First-principles data

SevenNet-0 (machine-learned potential) gives Co5CuAl6 (Cmmm) an energy of formation of -0.6 eV per atom.

HSE06 gives Ag3AlGa2S6 (P31c) an energy of formation of -0.6 eV per atom.

r2SCAN gives tetragonal Al₂Co₂IrRhTi₂ (P4̄m2) a volume of 13 Å³ per atom.

PET-MAD-S 1.6 (machine-learned potential) gives tetragonal Ag₅F₄I (I4/m) (+2.25% (001) biaxial strain) an energy relative to the unstrained cell of 6.419 meV/atom and a mean in-plane stress, positive in tension of 2.491 GPa.

PBEsol predicts that triclinic F₆InPd (P1̄) (uniaxial [100] strain of -1.2%) has a volume of 14 Å³ per atom.

HSE06 gives orthorhombic bismuth tungstate (Aea2) (-3% (001) biaxial strain) a volume of 13 Å³ per atom. When unstrained Bi2WO6 (Pca21) is measured, the volume is 13.53 Å³/atom (296 K, diffraction).

r2SCAN gives triclinic Al₂MoNbTi (P1̄) (under uniaxial strain of +2% in the [001] direction, other dimensions fixed) a mean distance to the nearest neighbour of 2.678 Å, a shortest distance from Al to its first shell of neighbours of 2.649 Å and a longest distance from Al to its first shell of neighbours of 3.207 Å.

HSE06 predicts that monoclinic ordered GaP₀.₅As₀.₅ (Cm) (biaxially strained by +3% in the (010) plane, cell otherwise fixed) has a theoretical smallest direct gap of 1.384 eV. When GaP0.5As0.5 (alloy, F-43m) is measured, the smallest direct gap is 2.04 eV (polycrystal, 1e+17 carriers per cm³, 300 K, electroreflectance).

PBEsol predicts that tetragonal AuIn₂Ni₅ (I4/mmm) has a lowest optical phonon at the zone centre (negative if imaginary) of 36.60 cm⁻¹.

PBEsol predicts that monoclinic AlLaN₈Sc₆ (C2/m) has a volume of 12 Å³ per atom.

r2SCAN+rVV10 predicts that rhombohedral I₂La₂Pb (R3̄m) has a volume of 41 Å³ per atom.

MS-PBEl gives orthorhombic Ba₃Cd₂Pd₂ (Immm) a density of states within about 0.2 eV of the Fermi level of 0.548 states/eV per atom.

PBEsol predicts that tetragonal Sb₂SeSr₄ (I4/mmm) has a hole mass (harmonic mean over directions) of 0.232 m_e.

RS-DDH gives triclinic C₄H₁₀N₄O₂ (P1̄) (4 GPa) a theoretical smallest direct gap of 8.192 eV.

PBEsol predicts that trigonal Hf₃NiPt₂Si₃ (P3m1) has a lowest optical phonon at the zone centre (negative if imaginary) of 67.55 cm⁻¹, a mean electronic relative permittivity of 16.88 and a long-wavelength refractive index (mean over directions) of 4.109.

r2SCAN0 gives Rb3AlF6 (I4/mmm) a theoretical smallest direct gap of 8.778 eV.